Computed values

[r2SCAN meta-GGA] Sr2AsCl (I41/amd, tetragonal): cell volume per atom = 30.9 Å³ per atom
[r2SCAN meta-GGA] Re4OsAl4 (I4/mmm, tetragonal): magnetic moment = 0.00 μB/atom
[HSE06 hybrid DFT] TlPb2BiO4 (P4mm, tetragonal): theoretical electronic band gap = 1.70 eV
[learned potential, on a structure that it relaxed and DFT didn't] CaNiZn2(010) (Cmcm, orthorhombic): MLIP adsorption energy of H (MLIP-relaxed structure, no DFT relaxation) = -0.39 eV, CO adsorption energy from a machine learning potential (structure relaxed with that potential, not DFT) = -1.17 eV, MLIP-predicted ΔE_H* − ΔE_CO* on a structure relaxed with the MLIP only = 0.78 eV
[r2SCAN meta-GGA] SrSi(PO4)2 (C2/m, monoclinic): E_form = -2.82 eV/atom
[phonons alone in PBEsol, at 300 K] CsPt4P2 (Cmmm, orthorhombic): 300 K mean free path of conduction electrons = 8.4 nm
[r2SCAN meta-GGA] CaHfMnH6 (F-43m): magnetic moment = 0.09 μB/atom
[r2SCAN+rVV10] Ba2ScVO6 (Fm-3m, cubic): E_form = -3.31 eV/atom
[r2SCAN+rVV10] Cu3TaTeSe3 (R3m, rhombohedral): cell volume per atom = 23.0 Å³ per atom
[rev-vdW-DF2] Sr2Pb2Ti3O10 (Imm2, orthorhombic): mass density = 6.70 g/cm3
[HSE06 hybrid DFT] SmBiV2O8 (I-4m2) (remark: 4f levels left out): theoretical electronic band gap = 4.20 eV
[r2SCAN+rVV10] Li3Be2I7 (C2/m, monoclinic): E_form = -0.96 eV/atom
[DFT (PBE)] ZrBH (R-3m, rhombohedral): mass density = 5.88 g/cm3, signed distance to the hull of all other phases (positive above) = 9 meV per atom, cohesive energy of the solid = 5.69 eV/atom, electronic DOS g(EF) = 0.13 per eV per atom
[r2SCAN meta-GGA] lithium orthotitanate (Li4TiO4) (Cmcm, orthorhombic): static relative permittivity = 7.6
[r2SCAN meta-GGA] LiBaSb (P63/mmc, hexagonal): cell volume per atom = 32.1 Å³ per atom; vs lab value: volume 31.22 Å³/atom (293 K, diffraction)
[r2SCAN+rVV10] thorium oxycarbonate (ThO(CO3)) (P-6m2, hexagonal): cell volume per atom = 16.4 Å³ per atom